Calculated properties

crystal; space group; system; method; remark; result; experiment
orthorhombic SnTeS₄; Pmn2₁; 2D sheet, 4-layer stack; r2SCAN+D3(BJ); -; calculated Eg^dir 1.209 eV; -
CsSc2F7; Cmmm; neutral F vacancy (site 2 of 3), 30-atom cell, from the pure elements; DFT (r2SCAN); -; energy of formation 6.9 eV; -
orthorhombic Cd₄HgS₄Te (100) surface; Imm2; 8.5 Å thick layer; HISS; -; ionisation energy 6.0 eV; -
monoclinic La₄Co₂Si₃Ge; Cm; -; DFT (r2SCAN); -; "volumetric mass density 6.124 g/cm3; average nearest-neighbor distance 2.622 Å; unit-cell edge length a 11.13 Å; cell length b 4.183 Å; c 10.91 Å; lattice angle β of the conventional cell 117.6 °"; -
trigonal CdZn₃S₃Se; P3m1; Hg_Cd defect (next to 4 S), 1 of 8 replaced; SevenNet-l3i5 (machine-learned potential); -; substitutional energy 1.1 eV; -
ε-dititanium nitride (110) surface; -; 10.4 Å thick layer; hybrid DFT (HSE06); doubtful: it includes the strain energy of another functional's geometry; surface energy σ 2.6 J m⁻²; -
monoclinic Sn₂SbAsSTe₄; C2/m; -; hybrid DFT (HSE06); -; calculated bandgap energy 0.2 eV; -
BaSr3Mg2S4Br4; Amm2; -; hybrid DFT (HSE06); -; V/N 28 Å3/atom; -
gamma-gallium selenide; -; Te_Se defect (site 2 of 2), 1 of 14 replaced; HSE06+D3(BJ); -; "calculated largest gap near EF 1.795 eV; calculated energy gap between occupied and unoccupied states 1.795 eV"; undoped GaSe (R3m): band gap 2.1 eV (Photoluminescence)
TaPt7; C2/m; neutral Ta-on-Pt antisite (next to 9 Pt and 3 Ta), 32-atom cell; DFT (r2SCAN); -; density of states within about 0.4 eV of the Fermi energy 0.630 states/eV per atom; -
monoclinic TlAuI₆ (100) surface; C2/m; 7.2 Å thick layer; DFT (r2SCAN); -; ionisation energy 5.8 eV; -
monoclinic In₄Al₃P₅Sb₂; Cm; V_In⁰ defect (site 3 of 4), 42-atom supercell, elemental reference states; r2SCAN+D3(BJ); -; energy of formation 2.6 eV; -
monoclinic YSc₃Al₂N₆; C2/m; V_Sc⁰ defect (site 1 of 2), 36-atom host supercell; DFT (PBEsol); -; "calculated largest gap near EF 0.883 eV; calculated energy gap between occupied and unoccupied states 0.000 eV"; -
orthorhombic TlCuZrSe₃ (110) surface; Cmcm; 3.7 Å thick layer; DFT (r2SCAN); -; electron affinity χ 4.2 eV; -
InGeS3; -; Zn substituting for In in a sheet, 1 in 8; PET-OMat-S (machine-learned potential); -; substitutional energy 0.6 eV; -
orthorhombic VCr₂Pt₈ (001) surface; Immm; 5.8 Å thick layer; vdW-DF2; -; net spin moment 0.6 μB/atom; -
Fe3B; Pnma; (010) surface, 16.3 Å film; DFT (r2SCAN); -; "density of states within about 0.2 eV of the Fermi energy 0.496 states/eV per atom; near-EF spin polarization -39.60 %; largest atomic spin magnetic moment 2.824 μ_B"; -
chalcopyrite AgAlSe2; I-42d; Ti substituting for Al, 1 in 10; BEEF-vdW; doubtful: it includes the strain energy of another functional's geometry; substitutional energy 0.2 eV; -
trigonal Rb₂LiRhH₆ (112̄0) surface; P3̄m1; 5.9 Å thick layer; HISS; doubtful: it includes the strain energy of another functional's geometry; surface energy σ 0.3 J m⁻²; -
Sc2CrPt9; P4/mmm; neutral B interstitial, 24-atom cell, from the pure elements; MACE-MPA-0 (machine-learned potential); -; energy of formation 0.0 eV; -
rhombohedral MgTi₂Pd₄Zn; R3̄m; V_Mg⁰ defect, 32-atom host supercell; DFT (PBEsol); -; density of states within about 0.4 eV of the Fermi energy 0.866 states/eV per atom; -
tetragonal Zr₄NiGe; I422; Sn_Ge defect, 1 of 4 replaced; DFT (r2SCAN); -; substitutional energy 1.2 eV; -
Y3Al; Pm-3m; (111) surface, 8.2 Å film; hybrid DFT (HSE06); -; density of states within about 0.2 eV of the Fermi energy 0.830 states/eV per atom; -
tetragonal LaScTiIr₂ (100) surface; I4̄m2; 8.5 Å thick layer; optB86b-vdW; -; WF 3.5 eV; -